Simulation summary

Crystal & Space group & System & experiment & Method & Remark & Mean atomic volume [Å³/atom] \\
\hline
In2SeCl4 & I4/mmm & - & - & LDA & - & 27.3 \\
AlCuAu & Ama2 & - & - & HSE & - & 14.5 \\
D022 Al3Nb & - & -1.5% uniaxial strain parallel to [100] & - & MS-B86bl & - & 15.8 \\
rock-salt BaO & Fm-3m & external pressure of 8 GPa & - & rigid-ion Morse (force field) & - & 18.7 \\
Ti2ZrS5Se & P3m1 & - & - & r2SCAN+D3(BJ) & - & 20.8 \\
LaRbS2 & R3m & - & LaRbS2 (R-3m): volume 30.54 Å³/atom (293 K, diffraction) & rSCAN & - & 31.0 \\
ordered Ti0.5Zr0.5Se0.5Te1.5 & P3m1 & - & - & r2SCAN+rVV10 & - & 28.4 \\
HgBeS2 & Cm & (001) plane strained biaxially by +1.5% & - & PET-OMat-S (machine-learned potential) & - & 20.1 \\
InScSSe & R3m & - & - & optB88-vdW & - & 24.7 \\
ordered Mg0.5Hg0.5Se0.75Te0.25 & P3m1 & - & - & AM05 & - & 29.5 \\
RhIrBaO6 & P312 & -1% uniaxial strain parallel to [0001] & - & HSE & - & 14.7 \\
LiAgLuBiTe4 & P2/m & - & - & GGA-PBEsol & - & 27.7 \\
Al2Ga5P3Sb4 & R3m & external pressure of 1.5 GPa & - & GGA-PBEsol & - & 24.3 \\
In4CuSb4S & R3m & - & - & PET-OMat-S (machine-learned potential) & - & 32.5 \\
CdPb2I6 & P-31m & external pressure of 3 GPa & - & LDA & - & 33.3 \\
NiRhCaSi2 & I-4m2 & +2.4% uniaxial strain parallel to [110] & - & HSE & - & 15.9 \\
SrNi4O8 & R-3m & - & - & GGA-PBEsol & - & 12.5 \\
AgSrO2 & C2/m & - & - & r²SCAN & - & 15.4 \\
LiInSSe & I212121 & +1.5% uniaxial strain along [100] & - & GGA-PBEsol & - & 24.1 \\
Ba2GeO4 & I4/mmm & -1% uniaxial strain along [001] & - & r²SCAN & - & 14.8 \\
CrCu2S4 & P-42m & (001) plane strained biaxially by -2% & - & r2SCAN+rVV10 & - & 19.3 \\
NbTaVC3 & P4mm & - & - & LDA & - & 10.2 \\
Zn8PdNi3 & Pm-3m & - & - & r²SCAN & - & 15.2 \\
B3GaP4 & P3m1 & - & - & LDA & - & 13.2 \\
AlNiGe & F-43m & external pressure of 12 GPa & - & PET-OMAD-S (machine-learned potential) & - & 13.3 \\
In2Ga2Se3Te & Cm & -1% biaxial strain in the (100) plane & - & r2SCAN+rVV10 & - & 28.0 \\
Ge3Si6C & Cm & - & - & GGA-PBEsol & - & 18.7 \\
SnCu2Te3 & Imm2 & external pressure of 3 GPa & - & PET-OMat-S (machine-learned potential) & - & 27.8 \\
ordered Sn0.5Ge0.5 & Pmma & external pressure of 2 GPa & - & GGA-PBEsol & - & 27.6 \\
PtZr2S3Se3 & P3m1 & - & - & SevenNet-l3i5+D3(BJ) (machine-learned potential) & - & 21.5 \\
PdPtFeTa & I-4m2 & (001) plane strained biaxially by +1% & - & EAM (force field) & doubtful: it relaxed to a cell whose proportions differ from the given one's by over 8% & 14.7 \\
LaW2Ge2C & P4/mmm & - & - & MS1 & - & 16.8 \\